Simulation summary

We ran WC on gallium(III) nitride in P$\bar{6}$m2, no. 187 (remark: doubtful: it includes the strain energy of another functional's geometry) and found that its energy relative to wurtzite is 925.5 meV atom⁻¹.
When unstrained CdTe (F-43m) is measured, the volume is 34.01 Å³/atom (diffraction). We ran Stillinger-Weber (force field) on wurtzite cadmium telluride in P6$_3$mc, no. 186 (+0.8% (0001) biaxial strain) and found that its cell volume per atom is 35 Å^3/atom.